Calculated properties

At the r2SCAN meta-GGA level, the (110) face of Ga2TlN3 (#36) shows a surface energy σ of 1.47 J m⁻².

According to r2SCAN meta-GGA, the (20-1) surface of Sc3Hf4N8 (C2/m) has a surface energy σ of 1.43 J m⁻².

At the r2SCAN meta-GGA level, Al12W (#204) shows a shear modulus of elasticity of 64 GPa and a modulus of elasticity in tension of 158 GPa.

At the r²SCANh level, Ta11AuY4O36 (#2) shows a calculated energy gap of 2.37 eV.

At the r²SCAN+rVV10 level, PbZn11S12 (C2) shows a bulk elastic modulus of 72 GPa.

According to r2SCAN meta-GGA, W5TaNa2N8 (#187) has a bulk elastic modulus of 249 GPa.

At the HSE06 hybrid DFT level, Mg2MnN2 (I4/mmm) shows a calculated energy gap of 0.40 eV.

According to HSE06 hybrid DFT, MgCoGaO4 (Imma) has a calculated energy gap of 3.44 eV.

At the r²SCAN+rVV10 level, indium oxyfluoride (#57) shows an average volume per atom of 12.4 Å³/atom. As measured, InOF (Fddd) has a volume of 12.48 Å³/atom (diffraction).

At the HSE06 hybrid DFT level, Al5MnAg8K2F28 (#10) shows a calculated energy gap of 3.23 eV.

According to r2SCAN meta-GGA, Y4AlSi3 (I4/mcm) has an average volume per atom of 22.4 Å³/atom.

At the r2SCAN meta-GGA level, Pt2Ni3Co (#12) shows a site magnetic moment (max.) of 2.14 μB, a J_s of 0.79 T, a Fermi-level spin polarization magnitude of 66 % and an E(lowest non-FM order) − E(FM) of 34 meV per magnetic atom.

According to r2SCAN meta-GGA, the (111) face of AlPt3Fe2 (#10) has a surface energy σ of 1.70 J m⁻².

At the r²SCAN+U level, Nb3Ti8SbO26 (#10) shows a formation energy per atom of -3.01 eV per atom.

At the HSE06 hybrid DFT level, Al16Ga8In8O47Te (#1) shows a net magnetic moment μ of 0.00 μ_B/atom.

At the r2SCAN meta-GGA level, the (130) face of Ba2BiO6As (#36) shows a surface energy σ of 0.44 J m⁻².

At the HSE06 hybrid DFT level, Mg2GaPN4 (Pmn21) shows a calculated energy gap of 4.09 eV.

At the r2SCAN meta-GGA level, Ir2Ga2Sn (P-4c2) shows a ρ_calc of 12.45 g/cm³, a ΔE vs. competing phases of 50 meV atom⁻¹, a cohesive energy per atom of 4.99 eV per atom and a Fermi-level density of states of 0.10 per eV per atom.

According to r2SCAN meta-GGA, the (100) face of Al4ScRbCTeSe5 (#8) (remark: may be polar) has a surface energy σ of 0.58 J m⁻².

At the HSEsol level, AlBeGeN3 (#113) shows a formation energy per atom of -1.01 eV per atom.

At the r2SCAN meta-GGA level, BaTa2MoO6 (P-62m) shows an average volume per atom of 14.6 Å³/atom.

At the r2SCAN meta-GGA level, In2Hf3N2 (#166) shows a calculated energy gap of 0.00 eV.

At the r2SCAN meta-GGA level, Ti4NiAg5 (P4/mmm) shows a formation energy per atom of -0.10 eV per atom.

According to r²SCANh, GdCe4Rb7S12 (#10) (remark: the magnetic order is undecided) has a net magnetic moment μ of 0.38 μ_B/atom.

At the the study of adsorption in HSE06 (starting from r²SCAN's structures) level, the (001) face of Sn2BiLi3O8 (#96) shows a ΔE_H* (HSE06) of -2.46 eV.

At the r2SCAN meta-GGA level, Mg2BiLuO6 (#146) shows a formation energy per atom of -2.45 eV per atom.

According to r²SCANh, WK3AsSe3 (#62) has a formation energy per atom of -0.93 eV per atom.

According to r²SCAN+rVV10, 1T-zirconium(IV) sulfide (#164) has a formation energy per atom of -1.80 eV per atom. Experiment gives ZrS2 (P-3m1) a formation enthalpy of -569 kJ/mol (trigonal).

At the r²SCAN+rVV10 level, Y2SiS (R-3m) shows a formation energy per atom of -1.60 eV per atom.

According to r2SCAN meta-GGA, V(Gd)^× in Al12Gd12Sr6O41 (#8) (gadolinium-rich environment) has a formation enthalpy of 2.35 eV.

According to HSE06 hybrid DFT, HfCu2SrO4 (#13) has a calculated E_g (direct) of 3.97 eV and a bandgap calculated with spin–orbit coupling (SOC) of 3.63 eV.

According to r2SCAN meta-GGA, Rh3Co3Nb2 (#229) has a calculated energy gap of 0.00 eV.